Simulation summary

According to HSE12, the (110) surface of PbSe2 (space group Pa-3) (10.1 Å film) has a calculated smallest direct gap of 1.753 eV.
According to BEEF-vdW, the (11-20) surface plane of barium platinum gallium arsenide (Ba2Pt6GaAs) (space group #166) (6.7 Å slab) (remark: doubtful: the average over energy may be far from the value at the Fermi level itself, and can even change the other way) has a density of states within about 0.2 eV of the Fermi level of 0.559 states/eV per atom.
According to PBEsol, a neutral In-on-Ga antisite (next to 1 As and 3 P) in As1 Ga1 In2 P2 (space group #8) (36 atoms per supercell) (remark: doubtful: it relaxed to a cell whose proportions differ from the given one's by over 8%) has a calculated widest gap near the Fermi level of 0.444 eV and a calculated gap between filled and empty levels of 0.444 eV.
At the r2SCAN level, titanium indium nitride (Ti2InN) (space group #194) shows a lattice constant a of 3.074 Å and a lattice constant c of 14.03 Å. Experiment gives it a = 3.07, c = 13.97 Å (hexagonal).
According to HISS, a (100)-cut slab of strontium indium oxide (Sr2In2O5) (thickness: approx. 14 Å, indexing: ordered cell) has a calculated band gap of 3.3 eV.
According to HSE06, V substituting for Zr (site 2 of 2) in Lu4Zr3O12 (space group P-1) (1 in 6) has a calculated gap between filled and empty levels of 3.140 eV, a net spin moment of the cell of 1 μB and a largest spin moment on one atom of 0.842 μB.
According to HSE06, the (001) surface plane of lanthanum tungsten nitride (La2WN4) (space group #70) (13.1 Å slab) has a mean distance to the nearest neighbour of 2.022 Å, a distance between the film's outermost nuclei of 11.48 Å and a shortest distance between two atoms of 1.854 Å.
According to r2SCAN, tantalum ruthenium silicide (TaRu3Si2) (space group #123) has a bulk modulus of 276 GPa.
At the MS0 level, a neutral Na interstitial in Na2TlAs (space group P21/m) (32-atom cell) (remark: doubtful: the cells may differ in a second way, such as a distortion that only some of them made, so their differences needn't come from the stated change) shows a calculated widest gap near the Fermi level of 0.281 eV.
At the r²SCAN+SOC level, a neutral Pd vacancy in RhPd3 intermetallic (space group #221) (32-site supercell, μ_Rh at the Rh-rich limit) shows a formation energy of 1.4 eV.
According to HISS, the (100) surface plane of gallium aluminum nitride (GaAl2N3) (space group #119) (9.4 Å slab) has a calculated smallest direct gap of 4.417 eV. Measurements on GaAl2N3 (alloy, P63mc) find a band gap of 4.87 eV (film, optical transmittance and reflectance).
According to SOGGA, Si substituting for Ga (site 3 of 4) in Ga4Al3AsSb6 (space group Cm) (1 in 12) (remark: doubtful: it includes the strain energy of another functional's geometry) has a substitution energy of 1.0 eV.